DFT results

tetragonal Mn2CuGe [P4/mmm], ferromagnetic alignment by AM05 -> largest single-site spin moment (m_max) 2.546 μB
rhombohedral CoB2SnO6 [R-3] by LDA+U -> net magnetization 0.30 Bohr magnetons per atom [observed: saturation moment per atom = 0.213 μB (powder, in a saturating field, 1.8 K, saturation magnetization in fields up to 14 T)]
rutile VO2 [P42/mnm], -1.5% uniaxial strain along [110] by revTPSS -> net magnetization 0.33 Bohr magnetons per atom
rhombohedral Au4In3Sn3Sb2 [R3m] by DFT-LDA -> average DOS within approximately ±0.4 eV of the Fermi level 0.442 states/eV per atom
CaLaSe2 [P4/mmm] by PBEsol+SOC -> compression modulus 65 GPa
tetragonal BeCdSnO4 [I-4] by HSE06 hybrid DFT -> computed bandgap energy 3.26 eV
orthorhombic YFeSi [Pnma] by MS2 (remark: doubtful: it includes the strain energy of another functional's geometry) -> formation enthalpy -0.41 eV atom⁻¹
rhombohedral NaCdCl3 [R-3], in the NaCdBr3 lattice by HSE06 hybrid DFT (remark: doubtful) -> hole effective mass (harmonic mean over directions) 2.773 mₑ